When ordered MoSb0.5P0.5 (Pmn21, no. 31) is calculated with DFT-r2SCAN, the volume per atom is 17.0 A^3/atom.
When TiNb2AlC3 (R3m) is calculated with DFT-r2SCAN, the volume per atom is 11.9 A^3/atom.
We ran MACE-MPA-0 (machine-learned potential) on FePd2Al3 (P-3m1, no. 164) (remark: not the ground state) and found that its volume per atom is 13.4 A^3/atom.
When Sc2AlN3 (P2/m) is calculated with optPBE-vdW, the volume per atom is 10.7 A^3/atom.
We ran DFT-r2SCAN on RhAl3 (Pm-3n, no. 223) and found that its volume per atom is 14.4 A^3/atom.
We ran DFT-PBEsol on ZnPd5As (P4/mmm, no. 123) and found that its volume per atom is 15.0 A^3/atom.
When CaMn2Bi2 (P21/m, no. 11) is calculated with DFT-r2SCAN (remark: not the ground state; doubtful), the volume per atom is 26.1 A^3/atom.
We ran PET-OMat-S (machine-learned potential) on SnSiGe2 (P-4m2) (-2.25% biaxial strain in the (001) plane) and found that its volume per atom is 25.0 A^3/atom.
We ran LAK on ZnRuGa (Pmmm, no. 47) and found that its volume per atom is 17.6 A^3/atom.
We ran DFT-r2SCAN on MoZn6 (Fm-3m, no. 225) and found that its volume per atom is 15.8 A^3/atom.
We ran optPBE-vdW on W2VC3 (Cm, no. 8) and found that its volume per atom is 10.3 A^3/atom.
When BaZrO3 (R-3c, no. 167) is calculated with rigid-ion Morse (force field) (remark: doubtful), the volume per atom is 14.8 A^3/atom. As measured, BaZrO3 (Pm-3m) has a volume of 14.73 Å³/atom (diffraction).
When LiScSSe (P3m1, no. 156) is calculated with DFT-r2SCAN, the volume per atom is 21.1 A^3/atom.
When Lu3CuO6 (P-1, no. 2) (+3% uniaxial strain along [100]) is calculated with r²SCAN+D4, the volume per atom is 12.2 A^3/atom.
We ran DFT-PBEsol on MnHgSeTe (Cm, no. 8) and found that its volume per atom is 28.7 A^3/atom.
When LuInGa (P-6m2, no. 187) is calculated with DFT-PBEsol, the volume per atom is 21.0 A^3/atom.